- AlGa2InSb4 in Pmm2, No. 25: PBE0 calculated maximum gap around the Fermi energy 1.533 eV, calculated energy gap between occupied and unoccupied states 1.533 eV
- SnSTe in P3m1, No. 156, 2D sheet, 1-layer: PBE+D3(BJ) cleavage energy 0.40 J/m²
- molybdomenite (PbSeO3), 2D sheet, 3-layer: r2SCAN+rVV10 electron affinity χ 2.45 eV
- MoWTa2P4 in Amm2, No. 38, neutral tantalum vacancy defect (Vac_Ta) (site 1 of 2), relative to the pure elements, supercell of 24 atoms: SevenNet-l3i5 (machine-learned potential) E_f 2.47 eV
- WTa3HfC5 in Cm, No. 8: DFT-PBE average DOS within approximately ±0.4 eV of the Fermi level 0.324 states/eV per atom
- CaF2, (111)-cut slab, about 13 Å thick, with hydrogen in place of the outermost fluorine: HSE06@PBE calculated Eg 5.67 eV
- SnS2 in Pa-3, (110) surface, 4.5 Å film: DFT-HSE06 (remark: doubtful: the cells may differ in a second way, such as a distortion that only some of them made, so their differences needn't come from the stated change) calculated Eg 2.50 eV [experimental value: bulk SnS2 (2H polytype, hexagonal layered, P-3m1): band gap 2.48 eV (single crystal, 0 K, FTIR optical absorption)]
- monoclinic ZrO2 in P2_1/c, No. 14, (010) face, 7.9-Å-thick slab: PBE0@PBE calculated Eg 4.30 eV [experimental value: bulk ZrO2 (P21/c): band gap 5.5 eV]
- In3PAsSb in P3m1, No. 156: DFT-PBE lowest optical phonon frequency at Γ (imaginary shown as negative) 33.78 cm⁻¹
- Sn2Pb2S3Se in R3m, No. 160, arsenic-on-sulfur substitution (As_S) (next to 6 Sn), 1 out of 12: DFT-r2SCAN ΔE_sub 1.06 eV
- NiTiGe2 in Pmn2_1, No. 31, (010) face, 11.5-Å-thick slab: DFT-PBEsol E_surf 1.31 J/m²
- NbSe2 in P6_3/mmc, No. 194, 2D sheet, 4-layer: DFT (LDA) WF 5.86 eV [experimental value: NbSe2 (P63/mmc): work function 5.9 eV]
- IrCo2 in C2/c: DFT-PBE unit-cell edge length a 7.774 Å, unit-cell parameter b 4.518 Å, c lattice constant 4.914 Å, ρ 14.03 g/cc, average nearest-neighbor distance 2.562 Å, conventional-cell β 121.8 °
- Sn4Ge4Te9S3 in P1: optB88-vdW (remark: doubtful: it includes the strain energy of another functional's geometry) ΔH_mix relative to SnGeS3 (P21/c) and SnGeTe3 (P21/c) 14.18 meV per atom
- ScAlN2 in R-3m, (11-20) surface, 6.1 Å film: SCAN calculated Eg 1.65 eV
- In2GaPAs2 in Imm2: DFT-PBE lowest optical phonon frequency at Γ (imaginary shown as negative) 51.83 cm⁻¹
- Zn5CdS6 in P3m1, No. 156: vdW-DF-cx calculated maximum gap around the Fermi energy 1.819 eV, calculated energy gap between occupied and unoccupied states 1.819 eV
- TaGe2 in P6222, (0001) surface, 6.8 Å film: vdW-DF-cx (remark: doubtful: it includes the strain energy of another functional's geometry) E_surf 2.15 J/m²
- cubic PdSe2, (110) face, 4.4-Å-thick slab: DFT-PBE average DOS within approximately ±0.2 eV of the Fermi level 0.622 states/eV per atom
- Sr2Ag2AsPb in P-6m2, No. 187, (11-20) face, 4.7-Å-thick slab: PBE+D3(BJ) E_surf 0.85 J/m²
- zinc-blende AlAs, (110) face, 8.1-Å-thick slab: PBE+D3(BJ) calculated min. direct gap 1.611 eV [experimental value: bulk AlAs (zincblende, F-43m): smallest direct gap 3.03 eV (300 K, excitonic gap, photoluminescence)]
- alpha-Ta2C in P-3m1, neutral C interstitial, under -1.5% of biaxial strain in the (0001) plane, 27-atom cell: DFT-r2SCAN average DOS within approximately ±0.4 eV of the Fermi level 0.244 states/eV per atom
- BiSb in P2_1/m, No. 11: DFT-PBE unit-cell edge length a 4.764 Å, unit-cell parameter b 4.487 Å, c lattice constant 6.538 Å, ρ 7.891 g/cc, average nearest-neighbor distance 2.991 Å, conventional-cell β 95.10 ° [experimental value: BiSb (R-3m): density 8.392 g/cm³ (284.15 K, specific gravity of Bi-Sb alloy)]
- Ti2C in Fd-3m, No. 227, neutral carbon vacancy defect (Vac_C), in the carbon-rich limit, using a cell of 24 atoms: PET-OMAD-S (machine-learned potential) E_f 3.05 eV